First-principles data

Measurements on LaCo2P2 (I4/mmm) at ambient pressure find a = 3.815, c = 11.04 Å. With r²SCAN, we obtain for ThCr2Si2-type LaCo2P2 [I4/mmm] (at 6 GPa) a lattice parameter a of 3.777 angstrom, a c-axis length of 10.66 angstrom, a density ρ of 6.958 g cm⁻³ and an average nearest-neighbor distance of 2.367 angstrom.
With PBEsol, we obtain for Bi₂Pd [C2/m] a DOS within ~0.4 eV of E_F of 0.406 states/eV per atom.
Calculations on Hf2ZrGa3 [Cmmm] (+0.75% biaxial strain in the (001) plane) with r²SCAN yield a mean atomic volume of 18.4 Å³ per atom.
Experimentally, Cu2ZnSnS4 (I-4) has a formation enthalpy of -468 kJ/mol (at 298 K, by reaction calorimetry from simple sulphides). Calculations on wurtzite-stannite CZTS with LAK (remark: doubtful: it includes the strain energy of another functional's geometry) yield a ΔH_f of -0.66 eV per atom.
In the lab, Zn2GeO4 (R-3) shows a volume of 13.41 Å³/atom (diffraction). Calculations on cubic spinel zinc germanate with r2SCAN+D3(BJ)-ATM yield a mean atomic volume of 10.3 Å³ per atom.
With r²SCAN, we obtain for Tl2SBr6 [Fm-3m] a mean atomic volume of 30.4 Å³ per atom.
Calculations on Ga₂Al₃As₄P [R3m] with PET-OMat-S (machine-learned potential) yield a ΔH_f of -0.44 eV per atom.
Calculations on BaTiP₂S₈ [P-3] with PBEsol (remark: doubtful) yield a mean electronic dielectric constant ε_∞ of 11.52 and an orientationally averaged refractive index in the long-wavelength limit of 3.394.
Calculations on cesium hexafluoroosmate(V) [R-3] with r²SCAN (remark: doubtful) yield an electron band mass of 6.63 m_0.
Calculations on Cs₂CaCdBi₂ [P-4m2] with PBEsol (remark: doubtful: two programs disagree under PBEsol) yield a Poisson's ratio ν_H in the Hill approximation of 0.281.
With r²SCAN, we obtain for Y2PdSn [Amm2] a λ_ep of 0.314 and an electron mean free path at 300 K of 5.155 nm.
Calculations on Sc₃Mn₂Pd [P4/mmm] with SevenNet-0 (machine-learned potential) (remark: doubtful: it relaxed to a cell whose proportions differ from the given one's by over 8%) yield an incompressibility of 83 GPa.